Calculated properties

Compound	Space group	System	experiment	Method	Remark	Theoretical band gap [eV]
orthorhombic ordered Ge0.25Si0.75	Imm2	+1% biaxial strain in the (010) plane	-	GFN1-xTB (tight binding)	-	0.28
tetragonal Ag2Cu2PBr	P4mm	on the lattice of Ag2Cu2PCl	-	r²SCAN	doubtful: it relaxed to a cell whose proportions differ from the given one's by over 8%	0.00
cubic GeTe	-	-	GeTe (distorted rock salt, R3m): band gap = 0.6 eV	PBE	-	0.00
monoclinic ordered Sn0.25Ge0.75Se	Pm	+2% uniaxial strain along [100], other dimensions held	-	HSE06@PBE	-	1.19